DFT (r2SCAN) predicts that CoCu [#187] has a magnetic moment of 0.87 μ_B/atom.
DFT-PBE predicts that ZrTi9Ge6 [#38] has a mean density of states in a window of roughly ±0.4 eV centred on EF of 0.763 states/eV per atom.
DFT-PBEsol predicts that Ta2NbN3 [Imm2] (+1.2% uniaxial strain along [001]) has a mean atomic volume of 10.7 Å³/atom.
DFT (r2SCAN) gives cubic ReO3 [Pm-3m] (-1% uniaxial strain along [001]) (remark: without LO-TO splitting) a highest phonon wavenumber at q = 0 (without LO–TO splitting) of 731 1/cm.
DFT-PBE predicts that hafnium zirconate (HfZrO4) [#4] has a computed band gap Eg of 3.74 eV.
DFT-PBEsol gives GaAl3As4 [#9] a computed band gap Eg of 1.29 eV. Experiment gives Ga0.25Al0.75As (alloy, F-43m) a band gap of 2.0 eV (300 K, indirect, Schottky barrier photoresponse).
DFT-PBE predicts that CaCo6Sb3As [#187] has a formation energy from the elements of -0.17 eV/atom.
PBE+D3(BJ) predicts that NaZnP [#186] (on the lattice of NaSnP) has a mean density of states in a window of roughly ±0.2 eV centred on EF of 0.134 states/eV per atom.
PET-OMat-S (machine-learned potential) gives rock-salt CrN [Fm-3m] (remark: not the ground state) an isotropic aggregate VP of 7.829 km s⁻¹, a speed of sound (shear waves, polycrystal) of 4.672 km s⁻¹ and a Debye temperature ΘD from the average sound velocity of 745.9 K.
DFT-PBEsol predicts that BiFeO3 [C2/m] (remark: not the ground state) has a minimum distance from Bi to any other atom of 2.244 Å.
PBE+D3(BJ) gives Al4Te2SeS [#156] (remark: without LO-TO splitting) a highest phonon wavenumber at q = 0 (without LO–TO splitting) of 456 1/cm.
GFN1-xTB (tight binding) predicts that PbSi3C4 [#156] has an electron band mass of 0.42 m_e.
DFT (r2SCAN) predicts that TaMo2CrN4 [#156] (at 3 GPa) (remark: doubtful) has a mean density of states in a window of roughly ±0.2 eV centred on EF of 0.392 states/eV per atom.
r²SCAN+D3(BJ)-ATM predicts that trizirconium tetranitride (Zr3N4) [#220] has a formation energy from the elements of -1.61 eV/atom.
DFT-PBE gives ZrVPt2Si2 [#31] (no spin) a mean density of states in a window of roughly ±0.4 eV centred on EF of 0.627 states/eV per atom and an energy relative to the solution obtained from ferromagnetic initial spins of 91.83 meV per V atom.
DFT-PBE predicts that CuZr [#8] (-0.75% biaxial strain in the (001) plane) has a longest Zr bond length in the first coordination shell of 3.282 Å and an out-of-plane strain normal to (001) of 1.136 %.
PET-OMat-S (machine-learned potential) gives Ni3Sn2Bi2 [C2/m] (-2% biaxial strain in the (010) plane) a strain energy per atom of 5.365 meV/atom and a direction-averaged in-plane stress σip (positive for tension) of -2.272 GPa.
DFT-PBEsol predicts that double perovskite LiSr2ReO6 [#225] (+3% uniaxial strain along [111]) has a mean atomic volume of 12.1 Å³/atom.
DFT (LDA) gives cadmium tetraphosphide (CdP4) [#14] a formation energy from the elements of -0.08 eV/atom.
DFT-PBEsol predicts that Ag3Sb [Pm-3m] has a mean atomic volume of 18.5 Å³/atom. In experiments on Ag3Sb (Pmm2), the volume is 18.93 Å³/atom (diffraction).
DFT-PBEsol predicts that α-GeTe [R3m] (-0.75% biaxial strain in the (0001) plane) has an electron band mass of 0.10 m_e.
DFT (r2SCAN) gives rock-salt CsCl [Fm-3m] (at 1 GPa) (remark: without LO-TO splitting) a highest phonon wavenumber at q = 0 (without LO–TO splitting) of 117 1/cm. As measured, CsCl (Pm-3m) has a highest zone-centre phonon of 101 cm⁻¹ (film, far-infrared transmission).
GW (G₀W₀@PBE) gives Mg2TiSiO6 [#146] (at 6 GPa) a computed min. direct gap of 5.894 eV.
PBE+D4 predicts that rock-salt rubidium fluoride [#225] (-2% biaxial strain in the (110) plane) (remark: doubtful) has a mh* (harmonic average over directions) of 2.904 m_e.
DFT-PBE gives calcium digermanide (CaGe2) [#139] a bulk modulus B of 50 GPa.
LDA (VWN)+SOC gives SnCdTe2 [#123] a mean density of states in a window of roughly ±0.2 eV centred on EF of 0.258 states/eV per atom and an average vF of 6.292 10⁵ m/s.
RPBE predicts that TiTaSi4 [#22] (at 4 GPa) has a computed band gap Eg of 0.00 eV.
MEAM (force field) gives Pt3Al [I4/mcm] (remark: doubtful) a mean atomic volume of 14.5 Å³/atom.
r²SCANh predicts that Y2HfGeO7 [#8] has a computed min. direct gap of 3.774 eV.
rev-vdW-DF2 predicts that GeBi4Te7 [#164] (+0.5% biaxial strain in the (0001) plane) has an a-axis length of 4.410 Å, a cell parameter along the c axis of 23.81 Å, a density of 7.462 g cm⁻³, a mean nearest-neighbor separation of 3.086 Å, a shortest Ge–X distance (X in the first shell) of 3.028 Å and a longest Ge bond length in the first coordination shell of 3.028 Å. When unstrained GeBi4Te7 (hexagonal, P-3m1) is measured, the density is 7.61 g/cm³. When unstrained GeBi4Te7 (trigonal, P-3m1) is measured, a = 4.351 Å.
rev-vdW-DF2 gives Zr2S3Te [#31] (on the lattice of Mo2S3Te) a mean nearest-neighbor separation of 2.539 Å and a ⟨d⟩ from the Zr site to its 6 NNs of 2.615 Å.
PET-MAD-S 1.6 (machine-learned potential) gives GeSi2O6 [#21] (+1.6% biaxial strain in the (001) plane) a strain energy per atom of 2.846 meV/atom and a direction-averaged in-plane stress σip (positive for tension) of 1.971 GPa.